First-principles data

zinc(II) sulfide (ZnS) [P3m1, no. 156] was studied in r²SCAN (remark: without LO-TO splitting), where its top zone-centre optical mode equals 342 1/cm. In the lab, ZnS (F-43m) shows a highest zone-centre phonon of 277 cm⁻¹ (Raman scattering at room temperature). Within AM05, BaIn2Sb [P4mm, no. 99] is found to have a D(E) averaged from about 0.2 eV below to about 0.2 eV above EF of 0.295 states/eV per atom, an average Fermi velocity of 5.629 10⁵ m/s, a Drude plasma energy ħω_p averaged over directions of 2.877 eV, a basal-plane Drude plasma energy ħω_p of 3.450 eV, an ωp ∥ c of 1.013 eV and a ρ × λ (directional average) of 40.66 10⁻¹⁶ Ω m². Within GGA-PBEsol, ZnIn2SnN4 [I-4, no. 82] is found to have a mean atomic volume of 14 Å³/atom. Within r²SCAN, LaInN [P4/nmm, no. 129] is found to have a density ρ of 5.560 g cm⁻³, an average distance from each atom to its closest neighbor of 2.628 angstrom, an a-axis length of 4.242 angstrom, a length of lattice vector c of 8.886 angstrom and an avg. NN distance at the N site (4 neighbors) of 2.375 angstrom. Within r²SCAN, orthorhombic Ti3Sn is found to have a D(E) averaged from about 0.2 eV below to about 0.2 eV above EF of 0.881 states/eV per atom. Within GGA-PBEsol, Pt2IBr3 [P1] is found to have a lowest zone-centre optic mode frequency (negative when imaginary) of 28.89 1/cm. Within PET-MAD-S 1.6 (machine-learned potential), ScAlPAs [R3m, no. 160] ((11-20) biaxial strain, ε = -0.5%) is found to have an E(ε) − E(0) of 0.462 meV atom⁻¹ and a mean in-plane stress σ∥ (positive = tensile) of -0.589 GPa. FeSeS [Pmn21] was studied in SOGGA (remark: doubtful), where its static dielectric constant ε0 equals 31.